rock-salt zirconium monoarsenide
functional: PET-OMat-S (machine-learned potential)
G_H: 43.99 GPa
E_Hill: 117.9 GPa
C11: 278.1 GPa
C12: 44.77 GPa
C44: 19.69 GPa

Ga4As3N (P-43m, cubic)
functional: GFN1-xTB (tight binding)
G_H: 32.41 GPa
E_Hill: 83.16 GPa
C11: 96.66 GPa
C12: 47.54 GPa
C44: 39.01 GPa
ν_H: 0.283

rock-salt indium nitride (Fm-3m, cubic)
functional: PBE
G_H: 93.86 GPa
E_Hill: 234.4 GPa
C11: 247.8 GPa
C12: 109.4 GPa
C44: 115.1 GPa
ν_H: 0.249

Sc2YAlN4 (P4/mmm, tetragonal)
functional: PBEsol
G_H: 144.0 GPa
E_Hill: 345.8 GPa
C11: 376.4 GPa
C12: 73.84 GPa
C13: 110.1 GPa
C33: 398.3 GPa

TiWAl6 (Cmmm)
functional: PET-MAD-S 1.6 (machine-learned potential)
G_H: 102.2 GPa
E_Hill: 244.5 GPa
ν_H: 0.196
polycrystalline P-wave velocity: 7.072 km/s
transverse elastic wave velocity in the polycrystal: 4.350 km/s
Debye characteristic temperature from elastic data: 577.9 K

HfNb3Si4 (Pm)
functional: PET-OMat-S (machine-learned potential)
G_H: 103.2 GPa
E_Hill: 259.3 GPa

ordered SnGe0.5Si1.5N4 (Pm, monoclinic)
functional: PET-OMAD-S (machine-learned potential)
G_H: 66.76 GPa
E_Hill: 176.3 GPa
ν_H: 0.321
Vickers hardness (empirical model): 10.08 GPa
polycrystalline P-wave velocity: 7.290 km/s
transverse elastic wave velocity in the polycrystal: 3.747 km/s

Mg2Si (Fm-3m)
functional: CHGNet 0.3.0 (machine-learned potential)
G_H: 7.94 GPa
E_Hill: 22.77 GPa
C11: 71.93 GPa
C12: 49.77 GPa
C44: 6.34 GPa
ν_H: 0.434
lab value: shear modulus = 47.6 GPa (Voigt average from measured stiffnesses), Young's modulus = 120 GPa (antifluorite), C11 = 121 GPa, C12 = 22 GPa, C44 = 46.4 GPa (300 K), Poisson's ratio = 0.18

ordered ZnS0.5Se0.5 (R3m, rhombohedral)
functional: Stillinger-Weber (force field)
G_H: 34.29 GPa
E_Hill: 90.50 GPa
C11: 123.9 GPa
C12: 59.73 GPa
C13: 59.57 GPa
C33: 150.2 GPa

ordered W0.6Mo0.4Si2 (C2/m, monoclinic)
functional: PET-OMAD-S (machine-learned potential)
G_H: 164.2 GPa
E_Hill: 390.4 GPa
ν_H: 0.189
polycrystalline P-wave velocity: 7.095 km/s
transverse elastic wave velocity in the polycrystal: 4.394 km/s
Debye characteristic temperature from elastic data: 608.3 K

ordered HfGe0.5Si0.5O4 (I-4, tetragonal)
functional: MACE-MPA-0 (machine-learned potential)
G_H: 96.48 GPa
E_Hill: 253.0 GPa
C11: 411.3 GPa
C12: 168.2 GPa
C13: 140.2 GPa
C33: 312.1 GPa

ordered Ga0.5Al0.5P0.875Sb0.125 (Pm, monoclinic)
functional: GFN1-xTB (tight binding)
G_H: 36.04 GPa
E_Hill: 91.92 GPa

NiRhCo2 (R-3m, rhombohedral)
functional: MACE-MPA-0 (machine-learned potential)
G_H: 106.8 GPa
E_Hill: 272.7 GPa
C11: 386.5 GPa
C12: 142.8 GPa
C13: 108.2 GPa
C33: 351.2 GPa

ordered AgTa0.5Nb0.5O3 (R-3, rhombohedral)
functional: SevenNet-0 (machine-learned potential)
G_H: 53.52 GPa
E_Hill: 144.9 GPa
C11: 248.4 GPa
C12: 114.3 GPa
C13: 132.3 GPa
C33: 232.0 GPa

SnGeS2 (Pmc21)
functional: LDA
G_H: 29.36 GPa
E_Hill: 72.60 GPa
ν_H: 0.236

CoPt2Cu (R3m, rhombohedral)
functional: PET-OMat-S (machine-learned potential)
G_H: 80.75 GPa
E_Hill: 213.4 GPa
C11: 358.5 GPa
C12: 146.7 GPa
C13: 124.8 GPa
C33: 296.8 GPa

LaTeCl (P63mc)
functional: PET-MAD-S 1.6+D3(BJ) (machine-learned potential)
G_H: 18.32 GPa
E_Hill: 48.47 GPa
C11: 72.08 GPa
C12: 40.68 GPa
C13: 29.85 GPa
C33: 67.29 GPa

Ga2TeSe (R3m)
functional: PET-MAD-S 1.6+D3(BJ) (machine-learned potential)
G_H: 18.46 GPa
E_Hill: 45.55 GPa
C11: 85.05 GPa
C12: 20.95 GPa
C13: 9.86 GPa
C33: 33.97 GPa

MoP (molybdenum phosphide) (I4_1md, tetragonal), in the TaP lattice
functional: PET-OMat-S (machine-learned potential)
G_H: 87.37 GPa
E_Hill: 216.0 GPa
C11: 248.6 GPa
C12: 87.48 GPa
C13: 83.37 GPa
C33: 224.0 GPa

Ti3SiC4 (P-43m, cubic)
functional: PET-OMat-S (machine-learned potential)
G_H: 46.04 GPa
E_Hill: 126.2 GPa
C11: 206.2 GPa
C12: 141.0 GPa
C44: 58.03 GPa
ν_H: 0.371

BaSrRu2O6 (Amm2)
functional: SevenNet-0 (machine-learned potential)
G_H: 54.75 GPa
E_Hill: 144.8 GPa
ν_H: 0.322
polycrystalline P-wave velocity: 5.620 km/s
transverse elastic wave velocity in the polycrystal: 2.879 km/s
Debye characteristic temperature from elastic data: 406.8 K

ZnTi (Pm-3m, cubic), in the ZnLi lattice
functional: PBEsol
remark: doubtful
G_H: 63.88 GPa
E_Hill: 170.3 GPa
C11: 197.4 GPa
ν_H: 0.333

Mn2CuCdSb2 (R3m, rhombohedral)
functional: PET-OMat-S (machine-learned potential)
G_H: 7.91 GPa
E_Hill: 22.49 GPa
C11: 61.64 GPa
C12: 42.43 GPa
C13: 41.80 GPa
C33: 55.68 GPa

WSe3 (tungsten triselenide) (P4/nmm, tetragonal)
functional: PET-MAD-S 1.6 (machine-learned potential)
G_H: 14.02 GPa
E_Hill: 36.32 GPa
C11: 95.38 GPa
C12: 71.34 GPa
C13: 19.01 GPa
C33: 12.77 GPa

InGaAlP3 (Pmm2, orthorhombic)
functional: PET-OMat-S (machine-learned potential)
G_H: 40.82 GPa
E_Hill: 103.0 GPa
ν_H: 0.261
Vickers hardness (empirical model): 6.163 GPa
polycrystalline P-wave velocity: 5.821 km/s
transverse elastic wave velocity in the polycrystal: 3.309 km/s

ScInO3 (R3c)
functional: PBEsol
G_H: 70.42 GPa
E_Hill: 186.3 GPa
C11: 294.0 GPa
C12: 153.8 GPa
C13: 119.0 GPa

ordered In0.25Ga0.75S (P3m1, trigonal)
functional: SevenNet-0+D3(BJ) (machine-learned potential)
G_H: 14.07 GPa
E_Hill: 36.61 GPa
C11: 79.89 GPa
C12: 35.97 GPa
C13: 7.84 GPa
C33: 40.33 GPa

cubic gallium arsenide
functional: LDA
G_H: 45.89 GPa
E_Hill: 113.9 GPa
C11: 116.1 GPa
C12: 51.98 GPa
C44: 58.34 GPa
lab value: shear modulus = 46.6 GPa, Young's modulus = 120 GPa (zincblende), C11 = 118.8 GPa (single crystal, 300 K), C12 = 53.8 GPa (zinc blende, 300 K), C44 = 59.5 GPa (zinc blende, single crystal, 300 K)

Pb3SSeTe (P3m1)
functional: PBEsol
G_H: 29.50 GPa
E_Hill: 74.51 GPa
C11: 90.17 GPa
C12: 27.04 GPa
C13: 40.84 GPa

inverse perovskite Sc3AlN, in the Sc3InN lattice
functional: PET-OMat-S (machine-learned potential)
G_H: 79.91 GPa
E_Hill: 186.3 GPa
C11: 193.5 GPa
C12: 42.52 GPa
C44: 83.02 GPa
lab value: unstrained Sc3AlN (cubic, Pm-3m): Young's modulus = 249 GPa

GeO2 (germanium dioxide) (P4_2/mnm, tetragonal), in the TiO2 lattice
functional: PBE
G_H: 93.40 GPa
E_Hill: 218.4 GPa
C11: 152.1 GPa
C12: 32.17 GPa
C13: 99.37 GPa
lab value: unstrained GeO2 (P42/mnm): C12 = 188.2 GPa (single crystal, ultrasonics); unstrained GeO2 (rutile structure, P42/mnm): shear modulus = 150.8 GPa (298 K, isotropic average), C11 = 337.2 GPa (298 K), C13 = 187.4 GPa (298 K); unstrained GeO2 (tetragonal, P42/mnm): Young's modulus = 378 GPa (isotropic average)

TaWRh6 (P4/mmm, tetragonal)
functional: PET-OMat-S (machine-learned potential)
G_H: 148.3 GPa
E_Hill: 374.0 GPa
C11: 401.2 GPa
C12: 191.4 GPa
C13: 190.6 GPa
C33: 401.6 GPa